1. BaSrTi2O6 (space group P4/mmm), +1% uniaxial strain along [001], other dimensions held: r2SCAN+D3(BJ) calculated band gap Eg 2.19 eV [expt.: Ba0.5Sr0.5TiO3 (alloy, Pm-3m): optical gap 3.96 eV (film)]
2. Pd (space group Fm-3m): GGA-PBE volume 15.3 Å³/atom [expt.: volume 14.71 Å³/atom (diffraction)]